Simulation summary

cubic titanium disulfide by r²SCAN → volume 20 Å³/atom [expt.: TiS2 (C2/m): volume 39.12 Å³/atom (diffraction)]
rhombohedral Y6WO12 (space group R-3), tungsten self-interstitial by HSE06 → transition level above valence band (+3/+2) 3.04 eV, transition level below conduction band (+3/+2) 1.49 eV
α-magnesium antimonide, (0001) slab, top layer Mg, then Sb by r²SCAN+rVV10 → surface energy 0.7 J/m2
triclinic strontium metasilicate (space group P-1), substitutional carbon on the oxygen site, crystallographic site 2i, (x, y, z) = (0.44, 0.69, 0.86) by HSE06 → transition level above valence band (-1/-2) 3.65 eV, transition level below conduction band (-1/-2) 2.54 eV
monoclinic zinc pyroarsenate (space group C2/c), substitutional silicon on the arsenic site, 8f position, fractional coordinates 0.24, 0.02, 0.54, synthesis conditions most favouring the defect by r²SCAN with HSE06 band edges (remark: further charges may be stable) → formation energy with Fermi level at valence band top (charge +1) 2.60 eV, formation energy with Fermi level at valence band top (charge 0) 1.92 eV, formation energy with Fermi level at valence band top (charge -1) 3.28 eV
α-Al2O3 (space group R-3c), C on Al's site next to Ti on Al's site by HSE06 → binding energy (positive if they attract) (Fermi level at the valence band's top) -0.29 eV
rhombohedral boron carbide, carbon vacancy, Wyckoff position 3a (0, 0, 0) by r²SCAN with HSE06 band edges → unpaired electrons (charge 0) 0.00, unpaired electrons (charge -1) 1
bixbyite indium oxide (space group Ia-3), substitutional carbon on the oxygen site neighboring substitutional aluminum on the indium site by HSE06 → binding energy (positive if they attract) (Fermi level at the conduction band's bottom) 0.87 eV, binding energy (positive if they attract) (between neutral defects) 0.87 eV